Simulation summary

SbSrZr (P4/nmm, #129) by r2SCAN+rVV10 -> density 5.72 g/cm^3, cohesive energy of the solid 4.45 eV atom⁻¹, electronic DOS g(E_F) 0.328 per eV per atom
NbSi2 (Fddd, #70) by r2SCAN -> V/N 14.6 Å3/atom; vs measured: NbSi2 (P6222): volume = 14.60 Å³/atom (diffraction)